## Mg3Sb (Pm-3m)
PET-OMAD-S (machine-learned potential) results
G_Hill: 9.87 GPa
VRH Young's modulus: 27.62 GPa
c11: 55.94 GPa
c12: 40.64 GPa
c44: 11.71 GPa
Poisson's ratio (Hill): 0.399

## LiGaSe2 (R3m)
PET-OMAD-S (machine-learned potential) results
V/N: 22.9 Å^3/atom
measured: LiGaSe2 (Pna21): volume 22.98 Å³/atom (diffraction)

## SrHfBi2Sb4 (P4/mmm), +3% biaxial strain in the (001) plane
PBE results
remark: doubtful: it includes the strain energy of another functional's geometry
E_strain: -3.867 meV/atom

## TaCu (P4/nmm)
r2SCAN results
D(E) averaged from about 0.2 eV below to about 0.2 eV above E_F: 0.879 states/eV per atom
mean magnitude of the group velocity on the Fermi surface: 3.314 10⁵ m/s
relative energy E_rel vs. the CuPt-type polymorph: -154.9 meV/atom

## Ce3GaBr3 (Pm-3m)
PBE results
volumetric mass density: 5.537 g/cm³
mean nearest-neighbor separation: 3.013 Å
unit cell dimension a: 6.026 Å
average Ce-site bond length (6 nearest neighbors): 3.013 Å
measured: a = 6.004 Å (293 K, diffraction)

## Cs2CdSe2O6 (R-3m)
PBE0@PBE results
theoretical direct gap E_g,dir: 6.162 eV

## BaMn4InO7 (Cmc21)
PBE+U results
unit cell dimension a: 6.412 Å
b: 11.26 Å
length of lattice vector c: 10.48 Å

## IrCoAl2 (P4/mmm), +1.6% uniaxial strain along [100]
PBEsol results
D(E) averaged from about 0.2 eV below to about 0.2 eV above E_F: 0.308 states/eV per atom
mean magnitude of the group velocity on the Fermi surface: 4.068 10⁵ m/s
spin polarization near E_F: 14.77 %
maximum local spin moment: 0.265 Bohr magnetons
E_strain: 2.668 meV/atom
uniaxial stress (tension positive): 4.236 GPa

## Ga7BN8 (Pm)
r2SCAN results
volumetric mass density: 6.008 g/cm³
mean nearest-neighbor separation: 1.828 Å
unit cell dimension a: 5.047 Å
b: 6.229 Å
length of lattice vector c: 5.371 Å
conventional-cell β: 90.05 deg

## HfCrC2 (P4/mmm)
PBEsol results
remark: not the ground state
formation energy from the elements: -0.22 eV/atom

## Ga2TeSe (R3m)
PET-OMAD-S+D3(BJ) (machine-learned potential) results
remark: without LO-TO splitting
ω_max(Γ): 294 1/cm

## MoPtSe4 (P-6m2)
LDA results
formation energy from the elements: -0.30 eV/atom

## InAlO3 (R32)
GW (G0W0@PBE) results
theoretical direct gap E_g,dir: 4.864 eV

## PbPd3Se4 (Pmmm), on the lattice of PbPd3S4
PBE results
D(E) averaged from about 0.2 eV below to about 0.2 eV above E_F: 0.323 states/eV per atom

## PbTiCSe (R3m)
LDA results
theoretical direct gap E_g,dir: 0.733 eV

## Y4PN3 (Pm-3m)
optB88-vdW results
remark: without LO-TO splitting
ω_max(Γ): 421 1/cm

## TiSi (Cmmm), +1.5% biaxial strain in the (001) plane
PBEsol results
lowest zone-center optical phonon frequency (negative if imaginary): 145.1 1/cm

## YScGa6N8 (C2/m)
PBEsol results
formation energy from the elements: -0.52 eV/atom

## CdHgSeTe (P3m1)
PBEsol results
V/N: 31.5 Å^3/atom

## CoSe (P63/mmc)
LDA results
remark: doubtful
total magnetic moment per atom: 0.00 μB per atom

## HfZrO4 (P-4m2), -2% uniaxial strain along [001]
PBEsol results
static k value: 45.5
measured: Hf0.5Zr0.5O2 (orthorhombic Pca2_1 (ferroelectric), Pca21): static permittivity 32 (film, 10 nm, 300 K, capacitance-electric field measurement)

## ZrGeSi (P2), at 8 GPa
RPBE results
D(E) averaged from about 0.4 eV below to about 0.4 eV above E_F: 0.332 states/eV per atom

## Zn2ScAl3O8 (R-3m), +1.6% biaxial strain in the (0001) plane
rigid-ion Morse (force field) results
V/N: 10.2 Å^3/atom

## CoNiC2O6 (R-3)
PBE results
remark: doubtful
reciprocal of the direction-averaged inverse hole effective mass: 7.468 m_e

## ZrTa (Cmmm)
r2SCAN results
V/N: 20.1 Å^3/atom

## VWS4 (P-6m2)
LDA results
remark: doubtful: it includes the strain energy of another functional's geometry
formation energy from the elements: -1.05 eV/atom

## TiSiC2 (R3m), +1.6% uniaxial strain along [0001], other dimensions held
PET-OMAD-S (machine-learned potential) results
remark: without LO-TO splitting
ω_max(Γ): 723 1/cm

## Au2BiSbS4 (Cc)
PBE+D4 results
reciprocal of the direction-averaged inverse hole effective mass: 0.643 m_e

## InGa2As2Sb (P3m1), +4.5% biaxial strain in the (0001) plane
PBEsol results
unit cell dimension a: 4.407 Å
length of lattice vector c: 10.10 Å
volumetric mass density: 5.140 g/cm³
mean nearest-neighbor separation: 2.583 Å
shortest bond length from As to its first coordination sphere: 2.468 Å
maximum first-shell bond length around arsenic: 2.675 Å

## NiSi (Pmmn), +0.5% uniaxial strain along [010]
PET-OMat-S (machine-learned potential) results
E_strain: 0.030 meV/atom
uniaxial stress (tension positive): 0.430 GPa

## Ga4SeS3 (P3m1), +1.6% biaxial strain in the (0001) plane
PBE+D3 results
m_e*: 0.16 m_e

## PbSnSe2 (R-3m)
PBEsol results
lowest zone-center optical phonon frequency (negative if imaginary): 44.43 1/cm